Calculated properties

| Compound | Space group | System | Theory | Remark | ω_max(Γ) [cm^-1] | experiment |
|---|---|---|---|---|---|---|
| trigonal Se2 Si1 | P3_121, No. 152 | -1% biaxial strain parallel to (0001) | GGA-PBEsol | without LO-TO splitting | 432 | unstrained Se2 Si1 (bulk chain structure of edge-sharing tetrahedra, Ibam): highest zone-centre phonon 515 cm⁻¹ (Raman) |